DFT results

AgAl3Sb2Te2(001) slab (P-4m2) by r2SCAN+rVV10 → E_surf 0.37 J/m^2
Mn11Ge8(001) slab (Pnma) by r²SCAN → E_surf 1.19 J/m^2
Al2Te3 (P61) by HSE06 → calculated band gap 2.04 eV [observed: Al2Te3 (hexagonal, P63mc): band gap 2.3 eV]
rocksalt GeSe by PBEsol → cell volume per atom 21.5 A^3/atom [observed: GeSe (Pnma): volume 22.91 Å³/atom (diffraction)]
Ga3F8 (Immm) by r²SCAN → net magnetic moment μ 0.00 μ_B/atom
PtN2 (Pa-3) by r2SCAN+rVV10 → elastic shear modulus 208 GPa, elastic modulus (E) 516 GPa
K18Ni10Sn11O40 (P1) by r2SCAN+U → formation energy ΔEcp relative to the most competing phases 28 meV per atom
NaAu4In2 (I4/mmm) by MS2 → cell volume per atom 19.9 A^3/atom
ThMnRh2 (Fm-3m) by r²SCAN → largest site-resolved magnetic moment 4.28 μB, Js 0.72 T, absolute DOS spin polarization at EF 33 %, magnetic energy difference ΔE = E_other − EFM (lowest-energy other order) 40 meV per magnetic atom
W3Mo6Se4S38 (C2), (001) surface, against: water by HSE06, as a correction to r2SCAN+rVV10 → HSE06 ionization potential 6.09 eV, electron affinity (EA) from the HSE06 hybrid functional 3.78 eV
BAsO4 (C2221) by r²SCAN → formation energy ΔEcp relative to the most competing phases 19 meV per atom
Cs3Li2GeAsP2 (C222) by rev-vdW-DF2 → density 4.16 g/cm^3, formation energy ΔEcp relative to the most competing phases 29 meV per atom
CsLi17Nb18O36 (Pm) by r²SCAN → ΔHf -2.56 eV/atom
Mg2RhCuSb2(211) slab (I-42d) by r2SCAN+rVV10 → E_surf 1.26 J/m^2
Sr2CaF6 (I4/mmm) by HSE06 → calculated band gap 9.13 eV
Ti2SnMo(PO4)6 (R3) by r2SCAN+U+rVV10 → density 3.22 g/cm^3
ZnB2O4 (C2/c) by r²SCAN → calculated band gap 5.19 eV
Ba5Sr7Sc2In2Ir4O24 (P2), no spin by r²SCAN → cell volume per atom 14.6 A^3/atom
Zn12Sn5Si7N24 (P1) by r²SCAN → net magnetic moment μ 0.00 μ_B/atom
beta-MoGe2(103) slab by r²SCAN → E_surf 1.71 J/m^2
famatinite-type Cu3SbSe4(001) slab by r2SCAN+rVV10 → E_vac − EF 4.95 eV
NaSr4O4F(100) slab (I4/m) by r²SCAN → E_surf 0.70 J/m^2
Ba2AgAsS (P63/mmc) by r2SCAN+rVV10 → K0 51 GPa
TiInB (P-3m1) by r²SCAN → cell volume per atom 14.7 A^3/atom